## β-B2O3 in Cmc21, missing boron atom
r2SCAN with HSE06 band edges results
zero-phonon line for electron capture in charge state -2: 5.70 eV
Franck-Condon shift dFC for capture of an electron by a center of charge -2: 1.56 eV
average phonon energy for electron capture in charge state -2: 128 meV
S (Huang–Rhys, lower bound) for e⁻ capture at q = -2: 12.2
classical energy barrier to non-radiative electron capture by the defect in charge state -2: 2.76 eV
peak photon energy emitted if electron capture by the -2 charge state is radiative: 4.15 eV

## BN in F-43m, interstitial hydrogen atom paired with a missing boron atom
r²SCAN results
charge-state transition level (1+/0) referenced to the VBM: -0.15 eV
charge-state transition level (0/1−) referenced to the VBM: 1.42 eV
charge-state transition level (1−/2−) referenced to the VBM: 2.10 eV

## Pb4ZrTi3O12(1 0 0) in I4mm, Pb4O4 termination above ZrTi3O8, from the bulk band edges
HSE06 results
VBM depth below vacuum: 5.21 eV

## BaCuSF in P4/nmm
r²SCAN results
shortest Cu–S bond length: 2.42 Å
shortest Ba–F bond length: 2.61 Å

## MgHgO2 in R-3m, interstitial O
HSE06 results
charge-state transition level (1+/0) referenced to the VBM: 0.57 eV
charge-state transition level (1+/0) under the CBM: 2.64 eV
charge-state transition level (0/2−) referenced to the VBM: 2.80 eV
charge-state transition level (0/2−) under the CBM: 0.41 eV

## InGaO3 in R-3
r²SCAN results
volume: 11.1 Å³/atom
measured: InGaO3 (P63/mmc): volume 11.42 Å³/atom (diffraction)

## ZrSe3 in P21/m, missing selenium atom, Wyckoff 2e, fractional coordinates (0.61, 0.25, 0.83), defect formation energy minimized over allowed chemical potentials
r2SCAN+rVV10 with HSE06 band edges results
defect formation energy ΔHD,q (q = 0, EF = EV): 0.57 eV

## MgCd4S5 in R3m, nitrogen dopant on a sulfur site, Wyckoff 3a (0, 0, 0.35), at the chemical potential limit that most favors the defect
r2SCAN+rVV10 with HSE06 band edges results
remark: further charges may be stable
defect formation energy at mid-gap: 2.69 eV

## Ni(1 1 0) in Fm-3m, Ni termination above Ni
r²SCAN results
specific surface energy: 2.55 J/m2
measured: Ni (Fm-3m): mean surface energy 2.28 J/m²

## α-Si3N4 in P31c, potassium dopant on a silicon site, Wyckoff position 6c at (0.08, 0.51, 0)
HSE06 results
charge-state transition level (0/1−) referenced to the VBM: 1.23 eV
charge-state transition level (0/1−) under the CBM: 4.91 eV
charge-state transition level (1−/3−) referenced to the VBM: 3.39 eV
charge-state transition level (1−/3−) under the CBM: 2.74 eV

## α-CdP2, germanium dopant on a phosphorus site, position 4a, x/a = 0.12, y/b = 0.44, z/c = 0.35
DD-RSH-CAM results
charge-state transition level (1+/0) referenced to the VBM: 0.21 eV
charge-state transition level (1+/0) under the CBM: 1.95 eV
charge-state transition level (0/1−) referenced to the VBM: 0.78 eV
charge-state transition level (0/1−) under the CBM: 1.39 eV

## spinel MgSc2Se4 in Fd-3m, zinc dopant on a scandium site
r2SCAN with HSE06 band edges results
remark: further charges may be stable
N_unpaired (q = 0): 1
N_unpaired (q = -1): 0.00

## BiB2O4F in P32, (0001) surface, ending in F over O, from the bulk band edges
r²SCAN results
VBM depth below vacuum: 7.13 eV

## MgZnO2 in P3m1, lithium dopant on a magnesium site
r2SCAN with HSE06 band edges results
remark: further charges may be stable
charge-state transition level (0/1−) referenced to the VBM: 0.96 eV
charge-state transition level (0/1−) under the CBM: 2.57 eV

## Cu2CdSnSe3S in Cm, nickel dopant on a tin site
r2SCAN with HSE06 band edges results
charge-state transition level (0/1−) referenced to the VBM: 0.36 eV
charge-state transition level (0/1−) under the CBM: 0.37 eV

## Gd3NbO7 in C2221
r²SCAN results
total magnetic moment per atom: 0.00 μB per atom

## Li4Ca(BO3)2 in Pnnm, Ca on Li's site, site 4g at 0.17 0.45 0
r2SCAN with HSE06 band edges results
photoluminescence linewidth at 300 K for recombination of a valence-band hole with the defect in charge state 0: 0.98 eV

## Cd3Te2Se in Cc, selenium interstitial, under the most favorable growth conditions for the defect
r2SCAN+rVV10 with HSE06 band edges results
defect formation energy ΔHD,q (q = +2, EF = EV): 1.50 eV
defect formation energy ΔHD,q (q = +1, EF = EV): 1.53 eV
defect formation energy ΔHD,q (q = 0, EF = EV): 1.82 eV
defect formation energy ΔHD,q (q = -1, EF = EV): 4.00 eV
defect formation energy ΔHD,q (q = -2, EF = EV): 5.55 eV

## Zn4SeS3(1 0 0) in P-43m, half a layer of Zn termination above SeS, from the bulk band edges
r²SCAN results
VBM depth below vacuum: 5.75 eV

## Tb5Sb3(10-10) in P63/mcm, Sb termination above Tb
r2SCAN+rVV10 results
isotropic surface stress f (tensile positive): 1.4 N/m

## La2Ni4GaSb3(0 0 1) in P-4m2, Ni termination above GaSb
r²SCAN results
work function: 4.33 eV

## CsSH(1 1 0) in I4/m, H termination above Cs2S2, from the bulk band edges
r2SCAN+rVV10 results
electron affinity: 0.73 eV

## AgMg2InSe4 in I-42m, neutral Mg vacancy, Mg-rich
r2SCAN+rVV10 results
formation energy without structural relaxation: 5.23 eV
net magnetic moment change Δμ: 1.9 μB

## AgSnO(AsO4) in C2/c, interstitial hydrogen atom, in equilibrium with the competing phases the host would decompose into
r2SCAN with HSE06 band edges results
defect formation energy at mid-gap: 0.49 eV

## AgCoF5(0 0 1) in C2/c, half a layer of F termination above F and F
r2SCAN+U results
vertical relaxation of surface fluorine (negative towards the centre of the slab): -0.16 Å

## Cu2Ga2Se3S(1 1 -1) in C2, CuGaSeS termination above Cu, from the bulk band edges
r²SCAN results
VBM depth below vacuum: 5.12 eV

## CdxTi1−xS (x = 0.625) in P63mc, disordered solid solution
r2SCAN+rVV10 results
remark: The cell didn't keep the structure that is given, since its atoms moved up to 1.2 Å from their sites, so its values are those of a distorted form
ΔEf: -0.89 eV atom⁻¹

## monoclinic Ga2O3, oxygen interstitial paired with an indium dopant on a gallium site
HSE06 results
remark: the host may rearrange around In_Ga–O_i(+2)
E_bind (isolated defects minus complex) for Fermi level at the host's own trapped hole's level: 0.33 eV

## Dy2Ni2Al(0 0 1) in Immm, Dy termination above Ni2Al
r²SCAN results
work function: 2.39 eV

## TiTa5C4(1 0 0) in C2/m, Ta2C termination above TiTaC2
r²SCAN results
isotropic surface stress f (tensile positive): 2.7 N/m

## Ba2BN2F in Pnma, O on F's site, in the growth that favours it most
r2SCAN with HSE06 band edges results
remark: further charges may be stable
defect formation energy at mid-gap: 0.74 eV

## SrSnF6 in Fm-3m, missing fluorine atom
HSE06 results
charge-state transition level (1+/0) referenced to the VBM: 5.28 eV
charge-state transition level (1+/0) under the CBM: 2.82 eV
charge-state transition level (0/1−) referenced to the VBM: 6.33 eV
charge-state transition level (0/1−) under the CBM: 1.76 eV